Simulation summary

In experiments on unstrained UBiTe (P4/nmm), the saturation moment per atom is 0.7333 μB (single crystal, along c, 2 K, VSM magnetisation against field). UBiTe (P4/nmm) (+3% biaxial strain in the (001) plane) was studied in rVV10, where its net magnetization equals 0.92 μB per atom.
VMn2GaO6 (R3) (+1.6% biaxial strain in the (0001) plane) was studied in HSE, where its net magnetization equals 1.00 μB per atom.
La2Rh4FeP3 (P-4m2) was studied in rMGGAC, where its net magnetization equals 0.29 μB per atom.
BaFeRhO6 (P312) (at 4.5 GPa) was studied in r²SCAN (remark: doubtful), where its net magnetization equals 0.11 μB per atom.
Measurements on Fe3Sn2 (R-3m) at ambient pressure find a net moment of 1.18 μB/atom (roughly, at 5 K). Fe3Sn2 (R-3m) (at 3 GPa) was studied in GGA-PBEsol, where its net magnetization equals 1.18 μB per atom.
Within r2SCAN+rVV10, CrNiF6 (R-3) (-2% biaxial strain in the (0001) plane) is found to have a net magnetization of 0.00 μB per atom.
Within PBEsol+U+SOC, TbPtAs (F-43m) is found to have a net magnetization of 1.98 μB per atom.
Within WC, Mn2Pd12BiSb (I4/mmm) (spins ferromagnetic) is found to have a net magnetization of 0.59 μB per atom.
Within AM05, Ba3FeSn2O9 (P-3m1) is found to have a net magnetization of 0.27 μB per atom.
SrNi2O6 (P-31m) was studied in HSE, where its net magnetization equals 0.22 μB per atom.
VIn3O6 (R3) (spins ferromagnetic) was studied in mBEEF, where its net magnetization equals 0.20 μB per atom.
Within GGA-PBEsol, Co3CuMg2 (P3m1) (at 4.5 GPa) is found to have a net magnetization of 0.70 μB per atom.
In the lab, URhAl (P-62m) shows a net moment of 0.35 μB/atom (at 2 K, by magnetometry, on a single crystal). URhAl (P-62m) (+2.25% uniaxial strain along [0001]) was studied in GGA-PBEsol, where its net magnetization equals 0.61 μB per atom.
Within B1WC, V2AgO6 (P-1) is found to have a net magnetization of 0.11 μB per atom.
Within r²SCAN, Fe6InSb (P4/mmm) is found to have a net magnetization of 2.01 μB per atom.
Ti4MnAu3 (P4/mmm) (on the lattice of Ti4MnCu3) was studied in GGA-PBEsol, where its net magnetization equals 0.02 μB per atom.